Calculated properties

Formula; Space group; Case; Theory; Remark; Result; measured
SrHfO3; Imma; +1.5% biaxial strain in the (001) plane; WC; -; mean atomic volume 13.8 Å³/atom; -
Cd₃Se₂Te; No. 156; (0001) plane strained biaxially by +3%; PBEsol; -; lowest zone-center optical phonon frequency (negative if imaginary) 28.05 cm-1; -
CaAl2S4; Fd-3m; -; r2SCAN; -; calculated band gap 2.88 eV; CaAl2S4 (Fddd): band gap = 4.83 eV (single crystal, 13 K, optical absorption)
TiHf₂NbO₈; No. 35; -; SevenNet-l3i5 (machine-learned potential); -; "Hill-averaged shear modulus GH 82.30 GPa; VRH Young's modulus 217.6 GPa; Poisson's ratio (Voigt–Reuss–Hill average) 0.322; polycrystalline P-wave velocity 6.632 km s⁻¹; speed of sound (shear waves, polycrystal) 3.400 km s⁻¹; θD from the mean sound velocity 493.0 K"; -
YScGa4N6; Cm; -; PBE; -; average electron effective mass 0.42 m0; -
palladium; -; under an applied pressure of 5 GPa; LDA; -; "density of states within about 0.2 eV of the Fermi energy 2.190 states/eV per atom; ⟨vF⟩ 2.880 10⁵ m/s"; -
TiMoS4; P-6m2; -; GFN1-xTB (tight binding); doubtful: it relaxed to a cell whose proportions differ from the given one's by over 8%; "stiffness matrix element C33 80.28 GPa; stiffness matrix element C44 3.81 GPa; Poisson's ratio (Voigt–Reuss–Hill average) 0.345"; -
KMgHBr2; Pmmm; -; r2SCAN; -; calculated band gap 4.81 eV; -